ordered BaZr0.5Ti0.5O3 (P4mm), initial space group P4mm by HSEsol => calculated bandgap energy 3.86 eV [measured: BaZr0.5Ti0.5O3 (alloy, Pm-3m): band gap = 3.3 eV (diffuse reflectance)]
Ba2 O6 Sn1 Ti1 (P4/mmm), +1.5% biaxial strain parallel to (001) by PBE => calculated bandgap energy 1.89 eV